{"formula": "orthorhombic SiS2", "measured": "formation enthalpy -250.6 kJ/mol (298 K)", "xc": "HSE06+D3", "ΔH_f [eV atom⁻¹]": -0.74}
{"formula": "CaTiF6", "sg": "Fm-3m", "measured": "CaTiF6 (R-3m): volume 16.99 Å³/atom (diffraction)", "xc": "r2SCAN", "average volume per atom [A^3/atom]": 17.5}
{"formula": "trigonal sodium cadmium selenide Na2CdSe2", "sg": "P-3m1, trigonal", "xc": "r2SCAN+rVV10", "ρ [g cm⁻³]": 4.27, "decomposition energy (negative if stable) [meV atom⁻¹]": 38, "crystal binding energy relative to isolated atoms [eV atom⁻¹]": 2.84}
{"formula": "cubic Na2TlBi intermetallic", "sg": "Fm-3m, cubic", "xc": "PBE", "calculated energy gap [eV]": 0.00}
{"formula": "rhombohedral barium oxide Ba13O", "sg": "R3, rhombohedral", "case": "no spin", "xc": "r2SCAN", "ρ [g cm⁻³]": 3.36, "crystal binding energy relative to isolated atoms [eV atom⁻¹]": 2.45, "N(E_F) [per eV per atom]": 1.337}
{"formula": "orthorhombic gadolinium rhodium oxide GdRhO3", "sg": "Cmcm, orthorhombic", "xc": "r2SCAN", "incompressibility [GPa]": 212}
{"formula": "monoclinic RbBaGaBi2 intermetallic", "sg": "C2/m, monoclinic", "xc": "r2SCAN", "ρ [g cm⁻³]": 5.89, "decomposition energy (negative if stable) [meV atom⁻¹]": 7, "crystal binding energy relative to isolated atoms [eV atom⁻¹]": 2.70}
{"formula": "orthorhombic cesium chromium oxide CsCrO2", "sg": "Pna2_1, orthorhombic", "xc": "r2SCAN+U+rVV10", "ΔH_f [eV atom⁻¹]": -1.85}
{"formula": "KNi2TeSe", "sg": "I4mm", "xc": "r2SCAN", "average volume per atom [A^3/atom]": 22.1}
{"formula": "orthorhombic potassium copper iodide KCu2I3", "sg": "Cmc2_1, orthorhombic", "xc": "r2SCAN+rVV10", "average volume per atom [A^3/atom]": 34.1}
{"formula": "MnWO4", "sg": "P2/c", "xc": "r2SCAN", "calculated min. direct gap [eV]": 1.72}
{"formula": "tetragonal Cs3In8Pb intermetallic", "sg": "I-4m2, tetragonal", "xc": "r2SCAN", "average volume per atom [A^3/atom]": 37.6}
{"formula": "orthorhombic AlMgPSe", "sg": "Pmn2_1, orthorhombic", "xc": "r2SCANh", "calculated min. direct gap [eV]": 3.32, "ρ [g cm⁻³]": 2.90, "decomposition energy (negative if stable) [meV atom⁻¹]": 77}
{"formula": "tetragonal CmTlPb2Po4", "sg": "I-4m2, tetragonal", "xc": "r2SCAN", "ρ [g cm⁻³]": 9.54, "crystal binding energy relative to isolated atoms [eV atom⁻¹]": 3.11}
{"formula": "orthorhombic silver lead yttrium selenide AgPb2YSe4", "sg": "Cmmm, orthorhombic", "xc": "r2SCAN+rVV10", "ΔH_f [eV atom⁻¹]": -1.00}
{"formula": "tetragonal nickel manganese tungsten oxide NiMnWO6", "sg": "P4_2nm, tetragonal", "xc": "r2SCAN+U", "ρ [g cm⁻³]": 7.10, "decomposition energy (negative if stable) [meV atom⁻¹]": 37}
{"formula": "orthorhombic AgTlOF2", "sg": "Cmcm, orthorhombic", "xc": "HSE06", "calculated energy gap [eV]": 0.80}
{"formula": "Cs2Pt3Te2O12", "sg": "P-1", "xc": "HSE06", "calculated min. direct gap [eV]": 2.90}
{"formula": "monoclinic sodium lithium lead oxide Na2Li2PbO4", "sg": "C2/m, monoclinic", "xc": "r2SCAN", "ρ [g cm⁻³]": 4.86, "decomposition energy (negative if stable) [meV atom⁻¹]": 28, "crystal binding energy relative to isolated atoms [eV atom⁻¹]": 3.78}
{"formula": "monoclinic hafnium tin oxide HfSnO4", "sg": "P2/c, monoclinic", "xc": "r2SCANh", "magnetic moment [μB/atom]": 0.00}
{"formula": "cubic cesium sodium gallium fluoride Cs2NaGaF6", "sg": "Fm-3m, cubic", "xc": "r2SCAN", "ρ [g cm⁻³]": 4.81, "decomposition energy (negative if stable) [meV atom⁻¹]": 7, "crystal binding energy relative to isolated atoms [eV atom⁻¹]": 4.12}
{"formula": "trigonal lithium aluminum vanadium oxide LiAlV4O6", "sg": "P-31m, trigonal", "xc": "r2SCAN+U", "average volume per atom [A^3/atom]": 9.3}
{"formula": "K4WO4Te", "sg": "Cm", "xc": "HSE06", "calculated energy gap [eV]": 2.99}
{"formula": "monoclinic bismuth nickel oxide Bi2Ni5O12", "sg": "C2/m, monoclinic", "xc": "HSE06", "calculated min. direct gap [eV]": 1.57}